DFT results

Compound & Space group & System & Method & Remark & Result & lab value \\
\hline
Hf3VO8 & C2/m & +1% uniaxial strain along [010] & PBEsol & - & maximum local spin moment 0.804 μ_B; energy difference ΔE with respect to the unstrained lattice 1.101 meV atom⁻¹; uniaxial stress σ (positive in tension) 3.156 GPa & - \\
CuNbO$_{3}$ & C2/m & - & PBE & - & V/N 15.7 Å^3/atom & - \\
anatase-type SnO$_{2}$ & I4$_{1}$/amd & - & PBEsol & without LO-TO splitting & top zone-centre optical mode 722 cm-1 & SnO2 (rutile, P42/mnm): highest zone-centre phonon = 779.5 cm⁻¹ (powder, 80 K, Raman spectroscopy) \\
Zn$_{2}$GaAl$_{3}$O$_{8}$ & Cm & +2.4% equibiaxial strain in (100), other strain components zero & PBEsol & doubtful & m$_{h}$* (harmonic average over directions) 1.442 m₀ & - \\
In$_{3}$AsSb$_{2}$ & I$\bar{4}$m2 & - & PBE+D3 & doubtful & elastic constant C$_{44}$ 26.80 GPa; ν$_{H}$ 0.299; hardness (Vickers, empirical estimate) 3.082 GPa; polycrystalline longitudinal sound velocity 3.612 km/s; transverse sound velocity v$_{t}$ of the polycrystalline aggregate 1.933 km/s; Debye characteristic temperature from elastic data 199.2 K & - \\
SnZnO$_{2}$ & C2/m & - & r²SCAN & - & N(E) within ~0.2 eV of E$_{F}$ 0.109 states/eV per atom & - \\
BaSnHf$_{2}$O$_{6}$ & P4/mmm & - & SevenNet-0 (machine-learned potential) & - & elastic constant C$_{44}$ 66.95 GPa; ν$_{H}$ 0.291; polycrystalline longitudinal sound velocity 5.873 km/s; transverse sound velocity v$_{t}$ of the polycrystalline aggregate 3.191 km/s; Debye characteristic temperature from elastic data 434.2 K & - \\
rutile TiO$_{2}$ & P4$_{2}$/mnm & - & r²SCAN & - & calculated E$_{g}$ (direct) 2.225 eV & smallest direct gap = 3.2 eV (rutile) \\
PbRuO$_{4}$ & P$\bar{4}$2$_{1}$m & -3% equibiaxial strain in (100), other strain components zero & PBE & doubtful: the average over energy may be far from the value at the Fermi level itself, and can even change the other way & N(E) within ~0.4 eV of E$_{F}$ 0.413 states/eV per atom & - \\
SnWS$_{4}$ & P2/m & pressure: 1 GPa & rev-vdW-DF2 & - & a-axis length 5.456 Å; unit-cell parameter b 3.439 Å; cell parameter along the c axis 6.559 Å; calculated density 5.819 g/cm^3; mean NN distance 2.442 Å; minimum distance from S to its nearest neighbors 2.375 Å & - \\
Ta$_{7}$Ni$_{6}$C$_{8}$ & P6/m & - & PBE & - & maximum local spin moment 0.000 μ_B & - \\
GeBi$_{3}$SbTe$_{7}$ & P3m1 & uniaxial strain ∥ [11$\bar{2}$0]: -2.4% & LDA & doubtful: the gap is so narrow that the bands may be inverted & m$_{h}$* (harmonic average over directions) 0.059 m₀ & - \\